{"formula": "YVSe4", "sg": "No. 187", "case": "on the lattice of BiVSe4", "xc": "PBE+D3(BJ)", "remark": "doubtful", "DOS(E_F) [states/eV per atom]": 0.744}
{"formula": "CaMnSi", "sg": "No. 129", "case": "-0.75% uniaxial strain along [001]", "experiment": "unstrained CaMnSi (P4/nmm): ordered moment = 3.27 μB (powder, for Mn, neutron diffraction)", "xc": "revPBE", "D(E) averaged from about 0.2 eV below to about 0.2 eV above E_F [states/eV per atom]": 0.702, "near-E_F spin polarization [%]": -35.19, "maximum local spin moment [μ_B]": 2.477}
{"formula": "CsNaF2", "sg": "No. 166", "case": "+0.5% biaxial strain in the (0001) plane", "xc": "PBE", "remark": "doubtful", "directionally averaged hole effective mass (harmonic mean) [m0]": 2.323}
{"formula": "VSe2", "case": "atomically thin sheet", "xc": "PW91", "net magnetization [μB per atom]": 0.1}
{"formula": "K3NaS2O8", "sg": "P-3m1", "xc": "PBE", "remark": "doubtful", "directionally averaged hole effective mass (harmonic mean) [m0]": 5.260}
{"formula": "MgLiBi", "sg": "No. 129", "xc": "PBEsol", "mean atomic volume [Å³/atom]": 23}
{"formula": "Na2CuF4", "sg": "P21/c", "case": "+0.75% biaxial strain in the (100) plane", "experiment": "unstrained Na2CuF4 (P21/c): volume = 12.26 Å³/atom (diffraction)", "xc": "PET-OMat-S (machine-learned potential)", "mean atomic volume [Å³/atom]": 13}
{"formula": "CdHgZn2S4", "sg": "P3m1", "case": "at 6 GPa", "xc": "Stillinger-Weber (force field)", "mean atomic volume [Å³/atom]": 21}
{"formula": "YbTe", "sg": "Fm-3m", "experiment": "zone-centre TO phonon = 98 cm⁻¹ (IR)", "xc": "MACE-MPA-0 (machine-learned potential)", "remark": "without LO-TO splitting", "highest phonon wavenumber at q = 0 (without LO–TO splitting) [cm^-1]": 98}
{"formula": "MgCd2Zn2Te5", "sg": "No. 44", "case": "+1% biaxial strain in the (001) plane", "xc": "PET-OMAD-S (machine-learned potential)", "strain energy [meV atom⁻¹]": 0.865, "mean in-plane normal stress in the tension-positive convention [GPa]": 0.439}
{"formula": "Ga3NPAs", "sg": "No. 156", "xc": "PET-OMat-S (machine-learned potential)", "elastic modulus C44 [GPa]": 40.72}
{"formula": "Cu5ZnO6", "sg": "No. 38", "xc": "MACE-MPA-0 (machine-learned potential)", "shear modulus (VRH average) [GPa]": 34.49, "Young's modulus E in the Hill approximation [GPa]": 92.30, "Hill-averaged Poisson ratio": 0.338, "longitudinal sound speed in the polycrystalline material [km s⁻¹]": 4.886, "S-wave velocity of the polycrystalline material [km s⁻¹]": 2.417, "Debye temperature from elastic constants [K]": 360.7}
{"formula": "SiGe7", "sg": "No. 8", "case": "at 4 GPa", "xc": "GFN1-xTB (tight binding)", "D(E) averaged from about 0.2 eV below to about 0.2 eV above E_F [states/eV per atom]": 0.048}
{"formula": "L12 ZrIr3", "sg": "No. 221", "case": "+1% biaxial strain in the (001) plane, other dimensions held", "xc": "PBE", "mean NN distance [Å]": 2.827, "shortest Ir–neighbor distance in the first coordination shell [Å]": 2.827, "longest Ir–neighbour distance in the first coordination sphere [Å]": 2.841}
{"formula": "hexagonal close-packed Rh", "xc": "PET-OMAD-S (machine-learned potential)", "frequency of the lowest Γ-point optical mode (negative values denote imaginary frequencies) [cm^-1]": 158.5}
{"formula": "MgZnSi2O6", "sg": "No. 8", "xc": "PBEsol", "electron effective mass m* [m0]": 0.38}